Computed values

Formula, Symmetry, System, Functional, Remark, Result, experimental value
orthorhombic K2CuNbSe4, "Fddd, No. 70", (0 0 1)-oriented surface, "HSE06, as a correction to r²SCAN+rVV10", -, "IP_HSE06 5.16 eV; EA (HSE06, most stable surface) 2.65 eV", -
orthorhombic Ba2CdSe3, "Pnma, No. 62", (0 0 1)-oriented surface, "HSE06, as a correction to r²SCAN+rVV10", from the mean of two faces 1.1 eV apart, IP_HSE06 5.24 eV; E_vac − EC (HSE06) 2.66 eV, -
orthorhombic CdBe2Se3, "Fdd2, No. 43", (0 1 0)-oriented surface, "HSE06, as a correction to r²SCAN+rVV10", -, IP_HSE06 6.24 eV; E_vac − EC (HSE06) 2.86 eV, -
wurtzite GaN, P63mc, (10-10) surface, "HSE06, as a correction to r²SCAN+rVV10", -, IP_HSE06 6.39 eV; E_vac − EC (HSE06) 3.15 eV, "electron affinity = 4.06 eV ((10-10) face, scanning tunnelling spectroscopy in vacuum); GaN (P63mc): ionisation energy = 7.5 eV (p-type; sum of electron affinity and band gap)"
chalcopyrite CuGaTe2, -, (1 0 2)-oriented surface, "HSE06, as a correction to r²SCAN", -, IP_HSE06 5.13 eV; E_vac − EC (HSE06) 3.81 eV, -
orthorhombic LaInO3, "Pnma, No. 62", (1 0 0)-oriented surface, "HSE06, as a correction to r²SCAN+rVV10", about 0.4 eV less on a face of like energy, IP_HSE06 6.71 eV; E_vac − EC (HSE06) 2.33 eV, -
orthorhombic BaCd(SeO3)2, "Pnma, No. 62", (4 1 0)-oriented surface, "HSE06, as a correction to r²SCAN", about 0.6 eV less on a face of like energy, IP_HSE06 7.28 eV; E_vac − EC (HSE06) 2.65 eV, -
orthorhombic YMoO3, "Pnma, No. 62", (1 2 1)-oriented surface, "HSE06, as a correction to r²SCAN+U+rVV10", about 0.6 eV less on a face of like energy, IP_HSE06 4.72 eV; E_vac − EC (HSE06) 1.91 eV, -
cubic Gd2Zr2O7, "Fd-3m, No. 227", (1 0 0)-oriented surface, "HSE06, as a correction to r²SCAN+rVV10", a learned potential puts a cut that couldn't be used 0.79 J/m² lower, IP_HSE06 3.30 eV; E_vac − EC (HSE06) -1.25 eV, -
NdCoH6, R-3m, (01-12) surface, "HSE06, as a correction to r²SCAN+rVV10", 4f levels left out, IP_HSE06 6.55 eV; E_vac − EC (HSE06) 3.84 eV, -
cubic ordered In0.75Al0.25P, "P-43m, No. 215", (1 1 0)-oriented surface, "HSE06, as a correction to r²SCAN+rVV10", -, "IP_HSE06 5.79 eV; EA (HSE06, most stable surface) 3.72 eV", -
Cs2NiO2, I4/mmm, (001) surface, "HSE06, as a correction to r²SCAN+U+rVV10", about 1.0 eV more on a face of like energy, "IP_HSE06 4.24 eV; EA (HSE06, most stable surface) 0.06 eV", -
hexagonal RbCd(NO3)Cl2, "P6_3/mmc, No. 194", (11-20)-oriented surface, "HSE06, as a correction to r²SCAN+rVV10", -, IP_HSE06 8.13 eV; E_vac − EC (HSE06) 3.08 eV, -
orthorhombic Cd2ZnO3, "Imm2, No. 44", (1 0 0)-oriented surface, "HSE06, as a correction to r²SCAN+rVV10", -, "IP_HSE06 6.48 eV; EA (HSE06, most stable surface) 5.19 eV", -
monoclinic Ta3O6N, "Cm, No. 8", (0 1 0)-oriented surface, "HSE06, as a correction to r²SCAN+rVV10", -, IP_HSE06 7.60 eV; E_vac − EC (HSE06) 4.24 eV, -
gamma-CuBr, "F-43m, No. 216", (1 1 0)-oriented surface, "HSE06, as a correction to r²SCAN+rVV10", -, "IP_HSE06 6.21 eV; EA (HSE06, most stable surface) 3.99 eV", -
tetragonal ZnBeSi2N4, "I-4, No. 82", (1 1 0)-oriented surface, "HSE06, as a correction to r²SCAN+rVV10", from the mean of two faces 0.9 eV apart, IP_HSE06 7.24 eV; E_vac − EC (HSE06) 2.44 eV, -
tetragonal Hg4BeSe5, "I-4, No. 82", (1 0 0)-oriented surface, "HSE06, as a correction to r²SCAN+rVV10", -, IP_HSE06 5.58 eV; E_vac − EC (HSE06) 4.96 eV, -
monoclinic Cu2HgSiTeS3, "Cm, No. 8", (1 1 0)-oriented surface, "HSE06, as a correction to r²SCAN+rVV10", from the mean of two faces 0.5 eV apart; a learned potential puts a cut that couldn't be used 0.06 J/m² lower, "IP_HSE06 5.27 eV; EA (HSE06, most stable surface) 4.03 eV", -
orthorhombic Na2SiO3, "Cmc2_1, No. 36", (1 0 0)-oriented surface, "HSE06, as a correction to r²SCAN+rVV10", -, "IP_HSE06 5.62 eV; EA (HSE06, most stable surface) -0.19 eV", -
rhombohedral MgScAlO4, "R3m, No. 160", (11-20)-oriented surface, "HSE06, as a correction to r²SCAN+rVV10", -, "IP_HSE06 6.65 eV; EA (HSE06, most stable surface) 0.50 eV", -
Ge3P4, P-43m, (100) surface, "HSE06, as a correction to r²SCAN+rVV10", -, IP_HSE06 5.41 eV; E_vac − EC (HSE06) 4.69 eV, -
monoclinic ordered BeSnAs1.5P0.5, "C2, No. 5", (1 1 -1)-oriented surface, "HSE06, as a correction to r²SCAN+rVV10", -, IP_HSE06 5.28 eV; E_vac − EC (HSE06) 3.94 eV, -
monoclinic Ga2Ge2O7, "P2_1/c, No. 14", (1 0 0)-oriented surface, "HSE06, as a correction to r²SCAN+rVV10", -, IP_HSE06 9.85 eV; E_vac − EC (HSE06) 5.32 eV, -
monoclinic InAl2As3, "Cc, No. 9", (0 1 0)-oriented surface, "HSE06, as a correction to r²SCAN+rVV10", -, IP_HSE06 5.62 eV; E_vac − EC (HSE06) 3.56 eV, -
orthorhombic HfZr2N4, "Cmcm, No. 63", (0 0 1)-oriented surface, "HSE06, as a correction to r²SCAN+rVV10", -, "IP_HSE06 5.69 eV; EA (HSE06, most stable surface) 5.01 eV", -
ZnAlSbTe, R3m, (11-20) surface, "HSE06, as a correction to r²SCAN+rVV10", -, "IP_HSE06 5.30 eV; EA (HSE06, most stable surface) 3.14 eV", -
monoclinic Ca3Al2P4, "C2/c, No. 15", (1 0 -1)-oriented surface, "HSE06, as a correction to r²SCAN+rVV10", -, "IP_HSE06 4.29 eV; EA (HSE06, most stable surface) 2.39 eV", -
Ag2ZnSnS4, I-42m, "(110) surface, against: GaAs", "HSE06, as a correction to r²SCAN+rVV10", -, IP_HSE06 6.59 eV; E_vac − EC (HSE06) 5.23 eV, -
SrPrCuSe3, Pnma, (101) surface, "HSE06, as a correction to r²SCAN+rVV10", 4f levels left out, "IP_HSE06 6.12 eV; EA (HSE06, most stable surface) 4.33 eV", -
monoclinic ZrVO4, "P2/c, No. 13", (0 1 0)-oriented surface, "HSE06, as a correction to r²SCAN+rVV10", about 0.5 eV less on a face of like energy, IP_HSE06 7.42 eV; E_vac − EC (HSE06) 5.06 eV, -
CuGaTeS, Cc, (010) surface, "HSE06, as a correction to r²SCAN+rVV10", -, "IP_HSE06 5.46 eV; EA (HSE06, most stable surface) 3.78 eV", -